GaAlO3 in R3c / MACE-MPA-0+D3(BJ) (machine-learned potential) / volume 9.1 Å³/atom
zinc-blende ZnS in F-43m / GGA-PBEsol / volume 19.2 Å³/atom; vs experiment: volume = 20.51 Å³/atom (diffraction)
VO2(B) in C2/m, #12 / GGA-PBE / volume 11.5 Å³/atom; vs experiment: volume = 11.42 Å³/atom (diffraction)
BiBa4Sb in I4mm, #107, (001) biaxial strain, ε = -2% / GGA-PBEsol / volume 40.7 Å³/atom
Pt in Fm-3m, #225, (001) biaxial strain, ε = -1.5% / PET-OMAD-S (machine-learned potential) / volume 14.9 Å³/atom; vs experiment: unstrained Pt (Fm-3m): volume = 15.08 Å³/atom (diffraction)
GaIn6Te6Se in R3m, #160, (0001) biaxial strain, ε = +1% / PET-MAD-S 1.6 (machine-learned potential) / volume 29.3 Å³/atom
CdPbSe2 in P3m1, #156 / r²SCAN / volume 33.7 Å³/atom
AlGaIn2O6 in P-6m2, #187 / GGA-PBEsol / volume 11.3 Å³/atom
Li2SrNb2O7 in I4/mmm, +3% biaxial strain in the (001) plane / MACE-MPA-0 (machine-learned potential) / volume 12.7 Å³/atom; vs experiment: unstrained Li2SrNb2O7 (I4/mmm): volume = 11.76 Å³/atom (diffraction)
In2GaSb2As in P3m1, #156 / GGA-PBE / volume 32.6 Å³/atom
SrPd2PAs in P4mm / GGA-PBEsol / volume 18.6 Å³/atom
Sn3PbNi12 in P4/mmm, #123 / GGA-PBE / volume 13.1 Å³/atom
HfZrO4 in P-4m2, -1% uniaxial strain along [001] / GGA-PBE / volume 11.3 Å³/atom
rock-salt InN in Fm-3m, #225 / GGA-PBE / volume 13.0 Å³/atom; vs experiment: InN (P63mc): volume = 15.39 Å³/atom (diffraction)
ordered Hf0.75Zr0.25 in Pmm2, #25, at 1 GPa / LDA / volume 20.8 Å³/atom
AlIn2N3 in C2/m, #12 / r²SCAN / volume 11.4 Å³/atom
Al4Ir2Ru2Mo in P3m1, #156, -1.5% [0001] uniaxial strain / GGA-PBEsol / volume 16.6 Å³/atom
ordered Sn0.5Ge0.5O2 in Cmmm, #65, at 5 GPa / rev-vdW-DF2 / volume 11.0 Å³/atom
TaW2MoSe8 in P3m1, -3.6% biaxial strain in the (0001) plane / PBE+D3(BJ) / volume 19.0 Å³/atom
stannite SnCoCu2Se4, (110) biaxial strain, ε = -1.2% / PET-OMat-S (machine-learned potential) / volume 22.9 Å³/atom; vs experiment: unstrained SnCoCu2Se4 (I-42m): volume = 22.72 Å³/atom (diffraction)
AlB6N7 in Fmm2, #42 / PET-OMat-S+D3(BJ) (machine-learned potential) / volume 9.2 Å³/atom
ZrSe2 in P-3m1, #164, +1% [1-100] uniaxial strain / GFN1-xTB (tight binding) (remark: doubtful: it relaxed to a cell whose proportions differ from the given one's by over 8%) / volume 24.6 Å³/atom
CoW in Pm-3m, #221 / GGA-PBEsol / volume 13.0 Å³/atom
ordered Ga0.5In0.5N in C2/m, #12 / GGA-PBEsol / volume 11.1 Å³/atom